C3H6ClN3 (P21/c): theory against experiment

Volume
- calculated, r²SCAN+rVV10: 10.21 Å³/atom
- lab: 10.74 Å³/atom (293 K, diffraction)